Crystal  Symmetry  System  Method  Mean atomic volume [Å^3/atom]  measured
NbHf3N4  C2/m  +1.2% biaxial strain in the (010) plane  PET-OMat-S (machine-learned potential)  12  -
PdCoSi2  P21  +2% biaxial strain in the (001) plane  DFT-PBEsol  12  -
bismuth antimonate (BiSbO4)  P-4m2  at 4 GPa  MACE-MPA-0 (machine-learned potential)  13  BiSbO4 (C2/c) at ambient pressure: volume = 12.86 Å³/atom (293 K, diffraction)
Zn2Cd2S3Se  Pmm2  -  Stillinger-Weber (force field)  23  -
NbHfCN  C2  -  r2SCAN+D3(BJ)  11  -
Ti4Si3Ge  Pmmm  -  DFT-PBE  15  -
InCu2ScO4  C2/m  +2% biaxial strain in the (010) plane  DFT-r2SCAN  14  -
Zn2SrGe2  I4/mmm  -  DFT-PBEsol  20  -
Sc2Ti2O7  C2/m  -0.75% biaxial strain in the (010) plane  PET-OMat-S (machine-learned potential)  13  -
zinc-blende BP  F-43m  -  PET-OMat-S (machine-learned potential)  12  volume = 11.77 Å³/atom (diffraction)
MgSr2B2O6  C2/m  -0.75% biaxial strain in the (010) plane  MACE-MPA-0 (machine-learned potential)  12  unstrained MgSr2B2O6 (C2/m): volume = 11.35 Å³/atom (113 K, diffraction)
FeSi-type ruthenium monosilicide  P213  -  WC  13  -
Al4GaP4As  R3m  at 6 GPa  DFT-PBEsol  20  -
Cd2SnMgS4  C2/m  at 12 GPa  SevenNet-l3i5 (machine-learned potential)  18  -
ZrSnO4  Cmmm  -  DFT (LDA)  12  -
Cd4MgSe2Te3  I-4m2  +0.75% uniaxial strain along [110]  PET-OMAD-S (machine-learned potential)  31  -
Sb2Se2Te  R-3m  -  rev-vdW-DF2  29  Sb2Se2Te (R3m): volume = 28.79 Å³/atom (diffraction)
Co2FeAl  Fm-3m  -  DFT-PBE  12  -
MoWO6  P21  +2.25% uniaxial strain along [100]  SevenNet-0 (machine-learned potential)  15  -
CoCdO3  C2/c  -  DFT-PBE  12  -
wurtzite aluminum arsenide  -  -  GFN1-xTB (tight binding)  22  AlAs (F-43m): volume = 22.67 Å³/atom (diffraction)
Al2Co4NbTi  P-4m2  -0.5% biaxial strain in the (001) plane  PET-OMat-S (machine-learned potential)  13  -
Nb8CN7  P-3m1  -  DFT-PBE  11  -
SiO2  I41/amd  -  PBE+D3(BJ)  9  SiO2 (P3221): volume = 12.55 Å³/atom (diffraction)
Sn2Mg2As3  R3m  -1% biaxial strain in the (10-10) plane  PET-OMAD-S (machine-learned potential)  23  -
SnGeO4  Cmmm  +1.5% uniaxial strain along [100]  DFT (LDA)  10  -
WSnO5  Cc  -1% uniaxial strain along [010]  DFT-PBEsol  12  -
Cu5Ni4Co  P-6m2  at 5 GPa  DFT-PBEsol  11  -
cubic antiperovskite ZnFe3C  -  -  DFT-PBEsol  10  -
NbTaV2O8  C2/m  -  DFT (LDA)  11  -
Zr2AlKO6  Amm2  started as Amm2  DFT-PBEsol  18  -
LiS2O2Cl  Imm2  -  PBEsol+D3  20  -